Q: What does rSCAN give for a two-dimensional crystal of O4 Pb1 Sn3 (+1.6% uniaxial strain in its plane, at right angles to a shortest lattice vector, other dimensions held) (remark: doubtful)?
A: The electron affinity χ is 2.74 eV.

Task: estimate the DFT-PBE result for SnSiO4 in Pmn21 (+1% biaxial strain in the (001) plane).
Answer: effective mass of electrons 0.27 m_0

Task: estimate the PW91 result for Al5 Co1 W2 in P4/mmm, no. 123 (+0.5% uniaxial strain along [100]).
Answer: net magnetization 0.20 Bohr magnetons per atom

Task: estimate the AM05 result for B1 C1 In1 in P$\bar{6}$m2, no. 187.
Answer: ⟨v$_{F}$⟩ 6.905 10⁵ m/s

Task: estimate the DFT-PBEsol result for F1 In1 Mn1 O5 Sr2 in Pmmm, no. 47 (remark: not the ground state).
Answer: net magnetization 0.30 Bohr magnetons per atom

Task: estimate the DFT-PBE result for C2 Mo1 Si1 in P6$_{3}$mc, no. 186 (+1% biaxial strain in the (0001) plane) (remark: without LO-TO splitting).
Answer: top zone-centre optical mode 734 cm⁻¹

Task: estimate the DFT-PBEsol result for ordered Cd$_{0.25}$Zn$_{0.75}$S$_{0.75}$Se$_{0.25}$ in Pm, no. 6 (+1.5% biaxial strain in the (001) plane, other dimensions held) (remark: without LO-TO splitting).
Answer: top zone-centre optical mode 316 cm⁻¹

Q: What does DFT-PBE give for strontium hafnium selenide (SrHfSe$_{3}$) in Pm$\bar{3}$m, no. 221?
A: The V/N is 28.4 Å³/atom.

Task: estimate the DFT-PBE result for ordered NaCl$_{0.75}$Br$_{0.25}$ in I4/mmm, no. 139 (+0.75% biaxial strain in the (100) plane).
Answer: V/N 24.4 Å³/atom

Q: What does DFT-PBE give for B1 Ga1 Sb1 Ti6 in P$\bar{6}$, no. 174 (+1% uniaxial strain along [0001])?
A: The average strain perpendicular to the loading direction is -0.262 %.

Task: estimate the DFT-PBE result for F6 K2 Mg1 Sn1 in C2/m, no. 12 (remark: doubtful).
Answer: effective mass of electrons 1.12 m_0

Q: What does PET-OMAD-S (machine-learned potential) give for ordered Zr$_{0.5}$Ti$_{0.5}$Si$_{2}$ in Amm2, no. 38 (+1% uniaxial strain along [010])?
A: The V/N is 15.2 Å³/atom.

Task: estimate the PBEsol+SOC result for A15 Nb$_{3}$Os in Pm$\bar{3}$n, no. 223.
Answer: electronic density of states near the Fermi level (within about 0.2 eV) 0.690 states/eV per atom

Task: estimate the HSEsol result for rhombohedral bismuth triselenide in R$\bar{3}$m, no. 166.
Answer: computed minimum direct band gap 0.498 eV
In the lab, it shows a band gap of 0.27 eV (tetradymite, 298 K).

Q: What does MACE-MPA-0 (machine-learned potential) give for Ni3Ag3Sb2 in P4mm?
A: The Hill shear modulus is 20.90 GPa, the Young's modulus E in the Hill approximation is 58.45 GPa, the elastic constant C$_{11}$ is 136.8 GPa, the elastic constant C$_{12}$ is 79.95 GPa, the elastic constant C$_{13}$ is 78.47 GPa and the elastic constant C$_{33}$ is 117.0 GPa.

Task: estimate the PET-OMat-S+D3(BJ) (machine-learned potential) result for a two-dimensional crystal of Bi4 O3 Te3 (remark: without LO-TO splitting).
Answer: top zone-centre optical mode 383 cm⁻¹

Q: What does DFT-PBEsol give for ordered CdS$_{0.5}$Se$_{0.5}$ in P6$_{3}$mc, no. 186?
A: The lowest zone-center optical phonon frequency (negative if imaginary) is 27.92 cm⁻¹.

Task: estimate the DFT-PBEsol result for Ni1 Zr2 in I4/mcm, no. 140 (at 2 GPa).
Answer: cell parameter a 6.395 Å, c 5.115 Å, calculated density 7.657 g cm⁻³, avg. NN distance r$_{NN}$ 2.662 Å, shortest Zr nearest-neighbour distance 2.715 Å and maximum distance from Zr to its first-shell neighbors 3.386 Å
When Ni1 Zr2 (I4/mcm) at ambient pressure is measured, the density is 7.234 g/cm³ (single crystal, 293 K). When Ni1 Zr2 (I4/mcm) at ambient pressure is measured, a = 6.487, c = 5.266 Å (diffraction).

Q: What does DFT-PBEsol give for ordered ScIn$_{0.5}$Ga$_{0.5}$O$_{3}$ in R3, no. 146 (+2% biaxial strain in the (11-20) plane, other dimensions held)?
A: The computed minimum direct band gap is 3.567 eV.

Task: estimate the DFT-PBEsol result for C49 TiSi2 in Cmcm (+1.5% biaxial strain in the (001) plane, other dimensions held) (remark: doubtful: the average over energy may be far from the value at the Fermi level itself, and can even change the other way).
Answer: electronic density of states near the Fermi level (within about 0.2 eV) 0.274 states/eV per atom

Task: estimate the DFT-PBE result for Bi2 In1 Tl1 in P4/mmm, no. 123 (remark: doubtful: the k-mesh, or the interpolation on it, may be too coarse).
Answer: electronic density of states near the Fermi level (within about 0.2 eV) 0.503 states/eV per atom and ⟨v$_{F}$⟩ 6.477 10⁵ m/s

Q: What does DFT-PBE give for Mo1 O9 Re2 in P4/mmm, no. 123 (+1.2% biaxial strain in the (001) plane)?
A: The V/N is 14.0 Å³/atom.

Q: What does HSE06@PBE give for lead metastannate (PbSnO$_{3}$) in R32, no. 155?
A: The computed minimum direct band gap is 2.521 eV.
As measured, PbSnO3 (Fd-3m) has a band gap of 2.8 eV (powder, UV-vis diffuse reflectance).

Q: What does DFT (LDA) give for Ir2 Pd1 in I4/mmm, no. 139?
A: The electronic density of states near the Fermi level (within about 0.2 eV) is 1.253 states/eV per atom and the ⟨v$_{F}$⟩ is 4.173 10⁵ m/s.

Q: What does DFT-PBEsol give for As2 Ta1 W1 in Pmm2, no. 25?
A: The cell parameter a is 3.348 Å, the lattice constant b is 3.397 Å, the c is 5.799 Å, the calculated density is 12.96 g cm⁻³, the avg. NN distance r$_{NN}$ is 2.568 Å and the shortest Ta nearest-neighbour distance is 2.583 Å.

Task: estimate the PET-OMat-S (machine-learned potential) result for Al3 Ir1 Ni1 Pt1 in P4mm, no. 99.
Answer: formation energy -0.84 eV per atom

Q: What does DFT-PBEsol give for ThCr2Si2-type BaRu2As2 in I4/mmm?
A: The electronic density of states near the Fermi level (within about 0.2 eV) is 0.342 states/eV per atom, the Drude ħω_p (rms average over x, y and z) is 3.023 eV, the bare in-plane plasma frequency ω$_{p}$,ab is 3.197 eV, the intraband plasma frequency ω$_{p}$ (E ∥ c) is 2.641 eV, the bulk resistivity × MFP, directional mean is 26.24 10⁻¹⁶ Ω m² and the in-plane ρ$_{0}$ × λ (⊥ c) is 24.40 10⁻¹⁶ Ω m².

Q: What does PET-MAD-S 1.6 (machine-learned potential) give for Cu1 In2 in P$\bar{3}$m1, no. 164 (at 1 GPa) (remark: without LO-TO splitting)?
A: The top zone-centre optical mode is 196 cm⁻¹.

Q: What does DFT-r2SCAN give for Al1 In2 Pb1 Sr2 in P3m1, no. 156 (remark: doubtful: it includes the strain energy of another functional's geometry)?
A: The formation energy is -0.46 eV per atom.

Q: What does PET-OMat-S (machine-learned potential) give for BaCaNb2O6 in P4/mmm (-1% biaxial strain in the (001) plane)?
A: The V/N is 13.6 Å³/atom.

Task: estimate the DFT-PBEsol result for Ni3 Pd4 in R$\bar{3}$m, no. 166 (+1% biaxial strain in the (0001) plane).
Answer: cell parameter a 2.693 Å, c 43.98 Å, calculated density 10.86 g cm⁻³, avg. NN distance r$_{NN}$ 2.526 Å, shortest Ni nearest-neighbour distance 2.405 Å and maximum distance from Ni to its first-shell neighbors 2.693 Å

Task: estimate the DFT (LDA) result for Sn2GeSi5 in Pm (+3% biaxial strain in the (100) plane).
Answer: strain-induced change in total energy 19.32 meV/atom and mean biaxial stress (tension positive) 4.285 GPa